[HSEsol] alpha-strontium metasilicate: volume = 14.6 Å³/atom; vs experiment: volume 14.87 Å³/atom (293 K, diffraction)
[vdW-DF2] RbBO2 (space group R-3c): volume = 16.8 Å³/atom; vs experiment: volume 16.12 Å³/atom (293 K, diffraction)